DFT results

With LDA, we obtain for RbScCuN2 (space group P-4m2) an average DOS within approximately ±0.2 eV of the Fermi level of 0.688 states/eV per atom.

Calculations on GePdTi (space group P-62m) (uniaxially strained by -3% along [11-20], zero transverse strain) with CHGNet 0.3.0 (machine-learned potential) yield an energy relative to the unstrained structure of 8.063 meV per atom and a uniaxial stress σ (positive in tension) of -5.571 GPa.

Calculations on 15R-SiC (space group R3m) (-0.5% uniaxial strain along [0001]) with PBEsol yield a volume per atom of 10 Å3/atom. In experiments on unstrained SiC (P3m1), the volume is 10.35 Å³/atom (diffraction).

Calculations on AlC2GeSc4 (space group P-6m2) with PBE yield an average DOS within approximately ±0.2 eV of the Fermi level of 0.425 states/eV per atom.

Calculations on Eu2ReB2 (space group Pnma) with PBE+U yield a maximum spin magnetic moment on a single atom of 6.730 Bohr magnetons.

Calculations on AsB2In2Sb3 (space group Pmm2) with PET-OMat-S (machine-learned potential) (remark: doubtful: it relaxed to a cell whose proportions differ from the given one's by over 8%) yield a Debye temperature Θ_D from the average sound velocity of 172.1 K.

Calculations on a sheet of Mo2SSe3 (-1% uniaxial strain in its plane, at right angles to a shortest lattice vector) with HSEsol yield a theoretical band gap of 2.2 eV.

With PBEsol, we obtain for AgAu2 (space group Immm) (-3% biaxial strain parallel to (001)) a min. optical phonon freq. at Γ (imag. as negative) of 73.34 cm-1.

Calculations on fluorite-type CoSi2 (space group Fm-3m) (at 5 GPa) with r2SCAN yield a min. optical phonon freq. at Γ (imag. as negative) of 356.4 cm-1.

With MACE-MPA-0 (machine-learned potential), we obtain for Co2HfSi2 (space group I4/mmm) ((001) biaxial strain, ε_∥ = +1.6%, ε_⊥ = 0) an energy relative to the unstrained structure of 8.565 meV per atom and a mean biaxial stress (tension positive) of 6.136 GPa.

With PBEsol, we obtain for ZrTaC2 (space group R-3m) a mass density of 10.47 g cm⁻³, a mean NN distance of 2.254 Å, a lattice parameter along the a axis of 3.209 Å and an average of the 6 shortest interatomic distances from the Zr site of 2.313 Å.

Calculations on Au3Mg (space group Pm-3m) with SCAN yield a compression modulus of 136 GPa.